Calculated properties

two-layer pseudowollastonite (calcium metasilicate), under uniaxial strain of +2.4% in the [001] direction | GGA-PBEsol (remark: without LO-TO splitting) | maximum zone-center phonon frequency (no LO-TO splitting): 1132 cm⁻¹
PtTiCu2 (Cmmm) | HISS (remark: without LO-TO splitting) | maximum zone-center phonon frequency (no LO-TO splitting): 249 cm⁻¹
WC-type NbN (P-6m2), -3% uniaxial strain along [11-20] | HSE (remark: without LO-TO splitting) | maximum zone-center phonon frequency (no LO-TO splitting): 576 cm⁻¹
Hf2N4Ti3 (No. 164) | GGA-PBEsol (remark: without LO-TO splitting) | maximum zone-center phonon frequency (no LO-TO splitting): 569 cm⁻¹
Cs2H5KOZr (No. 107) | r²SCAN (remark: without LO-TO splitting) | maximum zone-center phonon frequency (no LO-TO splitting): 1460 cm⁻¹
PbS (P21/m), at 1.5 GPa | LDA (remark: without LO-TO splitting) | maximum zone-center phonon frequency (no LO-TO splitting): 262 cm⁻¹ [expt.: PbS (Fm-3m) at ambient pressure: highest zone-centre phonon 65 cm⁻¹ (at 300 K)]
AgSn2Te3 (No. 71) | HSE03 (remark: without LO-TO splitting) | maximum zone-center phonon frequency (no LO-TO splitting): 118 cm⁻¹
Ba2BiNSr (No. 123) | PET-MAD-S 1.6+D3(BJ) (machine-learned potential) (remark: without LO-TO splitting) | maximum zone-center phonon frequency (no LO-TO splitting): 134 cm⁻¹
rock salt zirconium nitride | GGA-PBEsol (remark: without LO-TO splitting) | maximum zone-center phonon frequency (no LO-TO splitting): 501 cm⁻¹
Mg2SSe (R-3m), -1% biaxial strain in the (0001) plane | r²SCAN (remark: without LO-TO splitting) | maximum zone-center phonon frequency (no LO-TO splitting): 357 cm⁻¹
thortveitite (scandium disilicate), (100) biaxial strain, ε = +3% | r²SCAN (remark: without LO-TO splitting) | maximum zone-center phonon frequency (no LO-TO splitting): 1151 cm⁻¹
MnRu4Ga3 (R-3m) | r²SCAN (remark: not the ground state; without LO-TO splitting) | maximum zone-center phonon frequency (no LO-TO splitting): 243 cm⁻¹